DFT results

* tetragonal Li$_{6}$O$_{2}$ClBr in No. 123, (001) biaxial strain, ε = +1%: r²SCAN unit-cell parameter a 3.941 Å, cell parameter along the c axis 7.755 Å, D$_{calc}$ 2.606 g/cm^3, avg. NN distance r$_{NN}$ 2.108 Å, shortest Li nearest-neighbour distance 1.903 Å, maximum first-shell bond length around lithium 1.974 Å
* trigonal Pb$_{2}$HgSe$_{3}$ in No. 164, P = 1.5 GPa: MACE-MPA-0 (machine-learned potential) mean atomic volume 27.2 Å³/atom
* TiSSe, 2D sheet: GFN1-xTB (tight binding) density of states N(E) averaged over approximately E$_{F}$ ± 0.2 eV 0.319 states/eV per atom
* cubic LaB$_{6}$ in No. 221, (001) biaxial strain, ε = +1.5%: GGA-PBEsol D$_{calc}$ 4.667 g/cm^3, avg. NN distance r$_{NN}$ 1.866 Å, shortest B nearest-neighbour distance 1.648 Å, maximum first-shell bond length around boron 1.779 Å, out-of-plane strain ε$_{⊥}$ for the (001) orientation -0.159 %; vs measured: unstrained LaB6 (Pm-3m): density 4.7 g/cm³
* γ-TiCu in No. 129, P = 6 GPa: EAM (force field) mean atomic volume 14.1 Å³/atom; vs measured: TiCu (P4/nmm) at ambient pressure: volume 14.22 Å³/atom (diffraction)
* orthorhombic TaWMo$_{2}$P$_{4}$ in No. 25: r²SCAN unit-cell parameter a 3.212 Å, b-axis lattice constant 3.254 Å, cell parameter along the c axis 11.32 Å, D$_{calc}$ 9.554 g/cm^3, avg. NN distance r$_{NN}$ 2.467 Å
* tetragonal AlRhCu$_{2}$ in No. 123: SevenNet-l3i5 (machine-learned potential) lowest zone-center optical phonon frequency (negative if imaginary) 141.7 cm⁻¹
* W3Mo5N8 in C2/m, +2% uniaxial strain along [001]: PET-OMat-S (machine-learned potential) mean atomic volume 10.2 Å³/atom
* monoclinic K$_{2}$SbNbO$_{6}$ in No. 6, [100], [010] shear strain component = +1.5%: r²SCAN avg. NN distance r$_{NN}$ 2.115 Å, shortest Sb nearest-neighbour distance 1.977 Å, maximum first-shell bond length around antimony 2.004 Å
* InSb: GGA-PBE modulus of rigidity (Hill average) 19.07 GPa, Young's modulus (Voigt–Reuss–Hill average) 48.76 GPa, C11 53.76 GPa, C12 28.18 GPa, C44 24.92 GPa, ν$_{VRH}$ 0.279; vs measured: shear modulus 24.2 GPa (zincblende, isotropic polycrystal average), Young's modulus 61.9 GPa (zincblende, isotropic polycrystal average), C11 64.7 GPa (cubic), C12 36.7 GPa (ZnS type, single crystal, adiabatic), C44 30.2 GPa (cubic, single crystal, 298 K), Poisson's ratio 0.27 (sphalerite)
* CdSO₄ (cadmium sulfate) in I4̄: GGA-PBEsol mean atomic volume 17.8 Å³/atom; vs measured: CdSO4 (Pmn21): volume 12.12 Å³/atom (diffraction)
* cubic Ca$_{3}$AsCl$_{3}$ in No. 221: GGA-PBEsol (remark: without LO-TO splitting) highest Γ-point phonon frequency 243 cm⁻¹
* B2NSb in P-6m2: r2SCAN+rVV10 formation energy from the elements 1.61 eV atom⁻¹
* tetragonal RbGaF$_{4}$ in No. 119: PET-MAD-S 1.6 (machine-learned potential) lowest zone-center optical phonon frequency (negative if imaginary) -45.59 cm⁻¹
* VSeTe, 2D sheet, biaxial strain ε$_{∥}$ = -0.5%: GGA-PBE magnetic moment 0.33 μ_B/atom
* monoclinic HfTa$_{2}$TiO$_{8}$ in No. 6, P = 8 GPa: r²SCAN density of states N(E) averaged over approximately E$_{F}$ ± 0.4 eV 0.345 states/eV per atom, spin polarization near the Fermi level 38.66 %, largest on-site spin moment 0.596 μB
* orthorhombic Sn$_{2}$SiGeO$_{8}$ in No. 71, (001) biaxial strain, ε = -1.5%: GGA-PBEsol maximum first-shell bond length around oxygen 2.086 Å, out-of-plane strain ε$_{⊥}$ for the (001) orientation 0.391 %
* NiAs-type MnSb in P63/mmc: GGA-PBEsol (remark: not the ground state) magnetic moment 0.00 μ_B/atom; vs measured: saturation moment per atom 1.75 μB
* hexagonal GeSb$_{2}$Te$_{4}$ in No. 166: LDA (remark: without LO-TO splitting) highest Γ-point phonon frequency 170 cm⁻¹; vs measured: GeSb2Te4 (alloy, R-3m): highest zone-centre phonon 172.5 cm⁻¹ (film, Raman scattering at 633 nm)
* In5Al3N8 in C2/m: r²SCAN D$_{calc}$ 7.214 g/cm^3, avg. NN distance r$_{NN}$ 2.163 Å, unit-cell parameter a 10.95 Å, b-axis lattice constant 6.292 Å, cell parameter along the c axis 5.431 Å, conventional unit cell angle β 109.3 deg
* rhombohedral Ag$_{2}$Cl$_{3}$ in No. 167: GFN1-xTB (tight binding) density of states N(E) averaged over approximately E$_{F}$ ± 0.2 eV 1.183 states/eV per atom
* tetragonal In in No. 139, P = 8 GPa: GGA-PBE basal-plane ρλ 6.754 10⁻¹⁶ Ω m², ρλ along the c-axis 6.122 10⁻¹⁶ Ω m²
* tetragonal Sr$_{6}$CN$_{2}$Te in No. 123, P = 2 GPa: MACE-MPA-0 (machine-learned potential) mean atomic volume 25.4 Å³/atom
* tetragonal CaTiB$_{4}$C$_{4}$ in No. 83, (001) biaxial strain, ε = -3%: LDA density of states N(E) averaged over approximately E$_{F}$ ± 0.2 eV 0.138 states/eV per atom